Computed values

RPBE run on AuAl in No. 11 (remark: not checked against measurements) finished: EPC constant λ = 0.424, xx component of the transport electron-phonon coupling constant λ_tr (along a) = 0.422, yy component of the transport electron-phonon coupling constant λ_tr (along b) = 0.462, zz component of the transport electron-phonon coupling constant λ_tr = 0.457, logarithmic average phonon frequency ω_log = 9.23 meV
r2SCAN run on CsCl-type ScPd (remark: not checked against measurements) finished: EPC constant λ = 0.336, λ_tr = 0.439, logarithmic average phonon frequency ω_log = 11.2 meV
RPBE run on Ru2B3 in P63/mmc (remark: not checked against measurements) finished: EPC constant λ = 0.127, a-axis transport EPC constant = 0.120, λ_tr along the c axis = 0.167, logarithmic average phonon frequency ω_log = 34.8 meV
PBEsol run on LiCu2Si in No. 225 (remark: not checked against measurements) finished: EPC constant λ = 0.269, λ_tr = 0.287, logarithmic average phonon frequency ω_log = 19.4 meV
r2SCAN run on CaAg2Ge2 in I4/mmm (remark: not checked against measurements) finished: EPC constant λ = 0.300, a-axis transport EPC constant = 0.301, λ_tr along the c axis = 0.284, logarithmic average phonon frequency ω_log = 12.8 meV
r2SCAN run on TaB in No. 63 (remark: not checked against measurements) finished: EPC constant λ = 0.253, a-axis transport EPC constant = 0.246, transport electron-phonon coupling constant λ_tr along b = 0.254, λ_tr along the c axis = 0.247, logarithmic average phonon frequency ω_log = 29.2 meV
r²SCAN + spin-orbit coupling run on Heusler Ni2HfAl in No. 225 (remark: not checked against measurements) finished: EPC constant λ = 0.704, λ_tr = 0.781, logarithmic average phonon frequency ω_log = 10.4 meV
PBEsol run on MgIn in No. 123 (remark: not checked against measurements) finished: EPC constant λ = 0.479, a-axis transport EPC constant = 0.407, λ_tr along the c axis = 0.428, logarithmic average phonon frequency ω_log = 10.4 meV
PBEsol run on rock salt NbC (remark: not checked against measurements) finished: EPC constant λ = 0.812, λ_tr = 1.06, logarithmic average phonon frequency ω_log = 28.3 meV [measured: electron–phonon coupling constant = 0.848 (rocksalt, single crystal, by McMillan's formula, resistivity and susceptibility with McMillan equation)]
r²SCAN + spin-orbit coupling run on HfCo2Si2 in No. 139 (remark: not checked against measurements) finished: EPC constant λ = 0.223, a-axis transport EPC constant = 0.250, λ_tr along the c axis = 0.231, logarithmic average phonon frequency ω_log = 21.5 meV
PBEsol run on D022-TiGa3 in No. 139 (remark: not checked against measurements) finished: EPC constant λ = 0.211, a-axis transport EPC constant = 0.235, λ_tr along the c axis = 0.209, logarithmic average phonon frequency ω_log = 19.1 meV
PBEsol run on ScCu2Si2 in No. 139 (remark: not checked against measurements) finished: EPC constant λ = 0.161, a-axis transport EPC constant = 0.181, λ_tr along the c axis = 0.164, logarithmic average phonon frequency ω_log = 23.2 meV
RPBE run on CaNi2Si2 in I4/mmm (remark: not checked against measurements) finished: EPC constant λ = 0.323, a-axis transport EPC constant = 0.369, λ_tr along the c axis = 0.324, logarithmic average phonon frequency ω_log = 19.6 meV
RPBE run on MgNiGe in No. 62 (remark: not checked against measurements) finished: EPC constant λ = 0.345, a-axis transport EPC constant = 0.346, transport electron-phonon coupling constant λ_tr along b = 0.356, λ_tr along the c axis = 0.308, logarithmic average phonon frequency ω_log = 13.1 meV
PBEsol run on Li2RhAl in No. 216 (remark: not checked against measurements) finished: EPC constant λ = 0.273, λ_tr = 0.287, logarithmic average phonon frequency ω_log = 19.8 meV
PBEsol run on CrB-type NbB in No. 63 (remark: not checked against measurements) finished: EPC constant λ = 0.230, a-axis transport EPC constant = 0.224, transport electron-phonon coupling constant λ_tr along b = 0.232, λ_tr along the c axis = 0.224, logarithmic average phonon frequency ω_log = 35.3 meV
r2SCAN run on rock-salt TaC in Fm-3m (remark: not checked against measurements; the phonons aren't converged) finished: EPC constant λ = 1.04, λ_tr = 1.47, logarithmic average phonon frequency ω_log = 18.2 meV [measured: electron–phonon coupling constant = 0.65 (rock salt, powder, by McMillan's formula, specific heat and Tc with McMillan formula)]
r2SCAN run on Heusler AgAuZn2 (remark: not checked against measurements) finished: EPC constant λ = 0.454, λ_tr = 0.490, logarithmic average phonon frequency ω_log = 7.98 meV
r2SCAN run on hexagonal MgB2 (remark: not checked against measurements) finished: EPC constant λ = 0.677, a-axis transport EPC constant = 0.621, λ_tr along the c axis = 0.437, logarithmic average phonon frequency ω_log = 61.3 meV [measured: electron–phonon coupling constant = 0.89 (polycrystal, 87.7% dense, by McMillan's formula, McMillan formula with Tc = 39 K)]
RPBE run on L21 Pd2ScAl (remark: not checked against measurements; the phonons aren't converged; the lattice has imaginary phonons at 295 K in one or more functionals) finished: EPC constant λ = 0.525, λ_tr = 0.663, logarithmic average phonon frequency ω_log = 8.78 meV
r2SCAN run on Li2IrIn in No. 216 (remark: not checked against measurements) finished: EPC constant λ = 0.268, λ_tr = 0.263, logarithmic average phonon frequency ω_log = 11.7 meV
RPBE run on ε-Au3In, cell chosen so that a < b (remark: not checked against measurements) finished: EPC constant λ = 0.680, a-axis transport EPC constant = 0.728, transport electron-phonon coupling constant λ_tr along b = 0.771, λ_tr along the c axis = 0.698, logarithmic average phonon frequency ω_log = 4.97 meV
RPBE run on L10 PdCd (remark: not checked against measurements) finished: EPC constant λ = 0.144, a-axis transport EPC constant = 0.156, λ_tr along the c axis = 0.143, logarithmic average phonon frequency ω_log = 10.7 meV
PBEsol run on Pt7Cu in Fm-3m (remark: not checked against measurements) finished: EPC constant λ = 0.389, λ_tr = 0.391, logarithmic average phonon frequency ω_log = 12.3 meV